At the PBEsol+D3(BJ) level, rutile TeO₂ shows an atomic volume of 14.0 Å³ per atom. When TeO2 (P42/mnm) is measured, the volume is 14.50 Å³/atom (diffraction).
At the PET-OMat-S+D3(BJ) (machine-learned potential) level, In₂GaAlS₆ [P6̄m2, hexagonal] (at p = 1.5 GPa) shows an atomic volume of 20.4 Å³ per atom.
According to PET-OMat-S (machine-learned potential), TaW₂Mo₂C₅ [P3m1, trigonal] has an atomic volume of 10.7 Å³ per atom.
At the rigid-ion Morse (force field) level, ilmenite-type MnSnO₃ (-1.5% (0001) biaxial strain) shows an atomic volume of 11.9 Å³ per atom. Experimentally, unstrained MnSnO3 (R-3) has a volume of 12.02 Å³/atom (diffraction).
According to revTPSS, Li₂HfTeO₆ [R3, rhombohedral] has an atomic volume of 10.6 Å³ per atom.
At the DFT (PBE) level, GaN [P6₃/mmc, hexagonal] shows an atomic volume of 11.7 Å³ per atom. In experiments on GaN (P63mc), the volume is 11.52 Å³/atom (diffraction).
According to MACE-MPA-0 (machine-learned potential), ScGa₂AlO₆ [Cm, monoclinic] (+3% (001) biaxial strain) has an atomic volume of 11.6 Å³ per atom.
At the PBE+D3(BJ) level, BiTaSe₄ [P2/m, monoclinic] shows an atomic volume of 25.2 Å³ per atom.
According to r2SCAN meta-GGA, KCaCO₃F [P6̄m2, hexagonal] (-1% (0001) biaxial strain) has an atomic volume of 14.1 Å³ per atom. As measured, unstrained KCaCO3F (P-6m2) has a volume of 14.34 Å³/atom (295 K, diffraction).
According to PBE+SOC, rock-salt TlBr [Fm-3m] has an atomic volume of 38.5 Å³ per atom. Measurements on TlBr (Pm-3m) find a volume of 31.52 Å³/atom (diffraction).
At the DFT (PBE) level, CsRbSnBr₃I₃ [C2, monoclinic] shows an atomic volume of 42.0 Å³ per atom.
At the PET-OMAD-S (machine-learned potential) level, AuGa₂ [Fm3̄m, cubic] shows an atomic volume of 18.7 Å³ per atom. In the lab, it shows a volume of 18.57 Å³/atom (diffraction).
According to DFT (PBEsol), layered perovskite Sr₂MoO₄ [I4/mmm, tetragonal] has an atomic volume of 13.8 Å³ per atom.
At the DFT (PBE) level, A15 Ta₃Sb shows an atomic volume of 18.6 Å³ per atom. As measured, it has a volume of 18.24 Å³/atom (diffraction).
According to r²SCAN+D3(BJ), PbTiBr₆ [P312, trigonal] has an atomic volume of 33.2 Å³ per atom.
At the r²SCAN+D3(BJ) level, NbOCl₃ [P4₂/mnm, tetragonal] (at p = 4.5 GPa) shows an atomic volume of 19.6 Å³ per atom. Experimentally, NbOCl3 (P42/mnm) at ambient pressure has a volume of 23.40 Å³/atom (diffraction).
According to r2SCAN meta-GGA, Ti₂TaMoSi₄ [Pmm2, orthorhombic] (+1.5% (001) biaxial strain) has an atomic volume of 15.1 Å³ per atom.
According to DFT (PBEsol), PdPt₂NiSi₄ [Pm, monoclinic] (at p = 4 GPa) has an atomic volume of 13.8 Å³ per atom.
At the DFT (PBE) level, Ta₃Nb₂C₅ [C2/m, monoclinic] shows an atomic volume of 11.2 Å³ per atom.
According to DFT (PBE), MnB₂ [P6/mmm, hexagonal] (remark: not the ground state) has an atomic volume of 7.5 Å³ per atom. When MnB2 (P6/mmm) is measured, the volume is 7.93 Å³/atom (diffraction).
According to PET-OMat-S (machine-learned potential), Mg4ZnS2Te3 [R3m] has an atomic volume of 28.7 Å³ per atom.
According to DFT (PBEsol), Hg₂SSe [Pmn2₁, orthorhombic] has an atomic volume of 27.2 Å³ per atom.
According to DFT (PBEsol), HfZrSe4 [I-4m2] (+1.5% biaxial strain in the (001) plane) has an atomic volume of 25.8 Å³ per atom.
According to PET-MAD-S 1.6 (machine-learned potential), PdNiSi2 [Pmn21] (+1% biaxial strain in the (010) plane) has an atomic volume of 13.6 Å³ per atom.
At the DFT (PBEsol) level, In2Ga2AlSb5 [F222] (remark: doubtful: it relaxed to a cell whose proportions differ from the given one's by over 8%) shows an atomic volume of 31.1 Å³ per atom.
At the GFN1-xTB (tight binding) level, GeSi₃ [R3m, rhombohedral] (-2% (0001) biaxial strain) shows an atomic volume of 21.9 Å³ per atom.
At the PBE+D3(BJ) level, Zr₃TiSe₈ [Pmm2, orthorhombic] shows an atomic volume of 24.9 Å³ per atom.
According to DFT (PBEsol), Cs2TaNbO6 [Pmm2] has an atomic volume of 17.7 Å³ per atom.
At the revPBE level, chalcopyrite CdSnAs₂ [I4̄2d, tetragonal] shows an atomic volume of 30.8 Å³ per atom.
At the DFT (PBEsol) level, W₄Mo [R3̄m, rhombohedral] shows an atomic volume of 15.6 Å³ per atom.
At the DFT (PBE) level, Mg2CdZnS4 [Cm] shows an atomic volume of 23.1 Å³ per atom.
According to DFT-LDA, Ge₅Si₉ [R3m, rhombohedral] has an atomic volume of 20.7 Å³ per atom.